cubic CoGa (space group P2_13) was studied in r2SCAN, where its electronic density of states near the Fermi level (within about 0.2 eV) equals 0.776 states/eV per atom, its degree of spin polarisation around EF equals -56.33 % and its largest single-site spin moment (m_max) equals 1.127 Bohr magnetons.
CoPt2 (space group Immm) was studied in PBEsol, where its ΔHf equals -0.04 eV per atom.
Within PET-MAD-S 1.6 (machine-learned potential), trigonal BaHfV2O8 (space group P-3m1) (ε_biax = +2% in the (10-10) plane, all other strains zero) is found to have a strain-induced change in total energy of 6.163 meV/atom and an average in-plane stress (tensile positive) of 2.841 GPa.
Within r2SCAN, monoclinic AlIn3P3Sb (space group Pm) (+1.2% axial strain in the [100] direction) is found to have a lowest zone-center optical phonon frequency (negative if imaginary) of 48.03 cm⁻¹.
α-magnesium hydride was studied in PBEsol (remark: without LO-TO splitting), where its highest optical phonon frequency at Γ equals 1485 cm⁻¹.
Within PET-OMAD-S (machine-learned potential), tetragonal AuPd2Zn (space group P4/mmm) (remark: without LO-TO splitting) is found to have a highest optical phonon frequency at Γ of 208 cm⁻¹.
Within r²SCAN+D4, Cs3Au2Cl2Br3 (space group I4/mmm) (remark: doubtful) is found to have a mh* (harmonic average over directions) of 2.208 m0.
Within PET-OMAD-S (machine-learned potential), tetragonal MgHgGe2As4 (space group I-4) (remark: without LO-TO splitting) is found to have a highest optical phonon frequency at Γ of 289 cm⁻¹.
monoclinic PdNb2S4Te2 (space group C2/m) was studied in rVV10, where its computed bandgap equals 0.00 eV.
Within r2SCAN, tetragonal Cd2MgS2Te (space group I-4m2) is found to have an electron band mass of 0.16 m0.
monoclinic MgPbCdZnTe4 (space group P2/m) was studied in PBEsol, where its ΔHf equals -0.35 eV per atom.
cubic TiIrRhCd (space group F-43m) was studied in PBEsol, where its electronic density of states near the Fermi level (within about 0.2 eV) equals 0.237 states/eV per atom, its average vF equals 3.807 10⁵ m/s, its modulus of rigidity (Hill average) equals 71.73 GPa, its VRH Young's modulus equals 193.6 GPa, its Poisson's ratio from the Hill-averaged bulk and shear moduli equals 0.349 and its polycrystalline P-wave velocity equals 4.976 km s⁻¹.
trigonal ZrGe2O6 (space group P-31m) was studied in PET-OMAD-S (machine-learned potential), where its modulus of rigidity (Hill average) equals 116.0 GPa, its VRH Young's modulus equals 296.0 GPa, its elastic stiffness constant C11 equals 389.7 GPa, its elastic stiffness constant C12 equals 160.2 GPa, its elastic stiffness constant C13 equals 147.9 GPa and its elastic stiffness constant C33 equals 307.6 GPa.
Within PBEsol, CaNi4S2O6 (space group P-3m1) is found to have a bulk modulus of 70 GPa.
Within r2SCAN, CoB (space group Pnma) (-1.5% biaxial strain in the (010) plane) is found to have a lattice constant a of 5.037 Å, a lattice constant b of 3.086 Å, a unit-cell edge length c of 3.823 Å, a theoretical density of 7.794 g/cc, a mean distance to the closest neighbouring atom of 1.943 Å and a shortest B–neighbor distance in the first coordination shell of 1.850 Å. As measured, CoB (Pnma) has a = 5.247, b = 3.045, c = 3.954 Å (Guinier powder XRD, on the paper's own axes). As measured, unstrained CoB (orthorhombic, Pnma) has a density of 7.25 g/cm³.
Within r2SCAN, orthorhombic LaRu2B2 (space group Fddd) is found to have an electron-phonon interaction constant lambda of 0.396 and an electronic mean free path ℓ at room temperature of 5.037 nm.
hexagonal Mg5Li (space group P-62m) was studied in PBEsol, where its c-axis resistivity scaling figure of merit (ρ0λ) equals 11.25 10⁻¹⁶ Ω m².
Within LDA, TiSi2-type RuAl2 (+1.5% [010] uniaxial strain, lateral dimensions fixed) (remark: doubtful: the gap is so narrow that the bands may be crossed or inverted) is found to have a computed bandgap of 0.07 eV. In experiments on unstrained RuAl2 (Fddd), the band gap is 0.3 eV (polycrystal, 95% dense, Arrhenius fit of resistivity above 500 K).
Within LAK, hexagonal VTaCB (space group P-6m2) is found to have a V/N of 12.9 A^3/atom.
Rb2NaLiS2 (space group P-4m2) was studied in PET-OMat-S (machine-learned potential), where its ΔHf equals -1.11 eV per atom.
Within WC, tetragonal TiTaWAl (space group P4mm) is found to have an electronic density of states near the Fermi level (within about 0.2 eV) of 0.581 states/eV per atom and an average vF of 2.808 10⁵ m/s.
Within r²SCAN+D3(BJ), trigonal Hf2SnSSe5 (space group P3m1) is found to have a computed Eg (direct) of 1.389 eV.
tetragonal TiIrAg2 (space group P4/mmm) was studied in PET-OMat-S (machine-learned potential), where its modulus of rigidity (Hill average) equals 49.67 GPa, its VRH Young's modulus equals 134.0 GPa, its elastic stiffness constant C11 equals 211.3 GPa, its elastic stiffness constant C12 equals 166.8 GPa, its elastic stiffness constant C13 equals 104.3 GPa and its elastic stiffness constant C33 equals 183.2 GPa.
orthorhombic MgPt5 (space group Cmmm) was studied in PBEsol, where its lowest zone-center optical phonon frequency (negative if imaginary) equals 95.60 cm⁻¹.